First-principles data

Within LDA, the (001) surface of cubic dizirconium carbide in Fd3̄m (9.3 Å film) is found to have a density of states within about 0.2 eV of the Fermi level of 0.602 states/eV per atom. Within r2SCAN+SOC, the (010) surface of dilanthanum trisulfide in C2/m (6.3 Å film) (remark: doubtful: it includes the strain energy of another functional's geometry) is found to have a surface energy of 0.49 J/m2. Within rVV10, a sheet of ZrPt2Se5Te in Cm (2 layers) (remark: doubtful) is found to have an ionization energy of 5.19 eV. The (111) surface of Mg₆Ga₂N (magnesium gallium nitride) in Fm3̄m (5.0 Å film) was studied in PBEsol, where its calculated band gap equals 0.00 eV. Within PET-MAD-S 1.6 (machine-learned potential), Zr substituting for Pt (next to 3 Pt and 3 Te) in mitrofanovite Pt3Te4 in R-3m (1 in 12) is found to have a substitution energy of -1.20 eV. Within PBEsol, a manganese-for-gallium substitution (site 1 of 3) in Ga₇Te₁₀ (gallium telluride) in R32 (1 in 14) (remark: doubtful: the moment doesn't fit the electron count, so bands are partly filled on this k-mesh) is found to have a net spin moment of the cell of 4.25 μB and a largest spin moment on one atom of 3.919 μB. Within LDA, neutral antisite ruthenium on the rhodium sublattice (site 1 of 2) in RuRh₃Al₄ intermetallic in Pmmm (32-atom cell) is found to have a density of states within about 0.4 eV of the Fermi level of 0.258 states/eV per atom. Within PBEsol, the (010) surface of Rb₂AgTaS₄ (rubidium silver tantalum sulfide) in Fddd (13.5 Å film) is found to have an ionization energy of 4.83 eV. Within PBEsol, Cd₂ZnTe₃ (cadmium zinc telluride) in C2 is found to have a lowest optical phonon at the zone centre (negative if imaginary) of 36.29 cm⁻¹. Within PBEsol, a (110) film of CdO (about 11 Å thick, with Hg for the outermost Cd) is found to have a work function of 5.27 eV. Within r2SCAN+D3(BJ)-ATM, the (100) surface of SrPdAgAs₂ (strontium palladium silver arsenide) in P4/nmm (4.4 Å film) is found to have a work function of 3.83 eV. Within PBEsol, a neutral fluorine vacancy (site 1 of 2) in CsPd₂F₅ (cesium palladium fluoride) in C2/c (32-atom cell, from the pure elements) is found to have a formation energy of 2.33 eV. Within rev-vdW-DF2, the (001) surface of PdAu₂Sn₂ intermetallic in C2/c (6.6 Å film) (remark: doubtful) is found to have a density of states within about 0.2 eV of the Fermi level of 0.386 states/eV per atom. Within PET-OMat-S (machine-learned potential), La4Ag3Sn in I4/mmm is found to have a formation energy of -0.41 eV/atom. Within BEEF-vdW, Cu2ZrS3 in P21/m (remark: doubtful) is found to have a hole mass (harmonic mean over directions) of 1.093 m_e. Within LDA, CaTi₂WO₈ (calcium titanium tungsten oxide) in C2/m (remark: doubtful: it includes the strain energy of another functional's geometry) is found to have a formation energy of -3.10 eV/atom. A nickel-for-copper substitution in Co₃CuAl₄ intermetallic in P2/m (1 in 4) was studied in SevenNet-l3i5 (machine-learned potential), where its substitution energy equals -0.44 eV. The (100) surface of Cs₂MgBr₄ (cesium magnesium bromide) in I4/mmm (10.7 Å film) was studied in SCAN+rVV10 (remark: doubtful: it includes the strain energy of another functional's geometry), where its surface energy equals 0.23 J/m2. A (001) film of Mg₃PtPd intermetallic (about 9 Å thick ({110} on the underlying tetragonal axes), with Zn for the outermost Mg) was studied in HSE12s, where its density of states within about 0.2 eV of the Fermi level equals 0.336 states/eV per atom. The neutral nitrogen interstitial in ZrTi₃Ge₂ (zirconium titanium germanide) in I4mm (30-atom cell) was studied in WC, where its density of states within about 0.4 eV of the Fermi level equals 0.888 states/eV per atom. Within HSE06, the (101) surface of chromium monosilicide in P4/nmm (10.3 Å film) is found to have a density of states within about 0.2 eV of the Fermi level of 0.261 states/eV per atom. Within HSE06, a neutral silicon vacancy in AuSiAs in P1 (36-atom cell, from the pure elements) (remark: doubtful: it includes the strain energy of another functional's geometry) is found to have a formation energy of 3.12 eV. The (101̄0) surface of Sr₂CdO₃ (strontium cadmium oxide) in P3̄m1 (6.1 Å film) was studied in r2SCAN+rVV10 (remark: doubtful: the cells may differ in a second way, such as a distortion that only some of them made, so their differences needn't come from the stated change), where its electron affinity equals 2.56 eV. Within optB88-vdW, anticotunnite dilithium oxide is found to have a volume of 7.9 Å³/atom. When Li2O (Fm-3m) is measured, the volume is 8.23 Å³/atom (diffraction).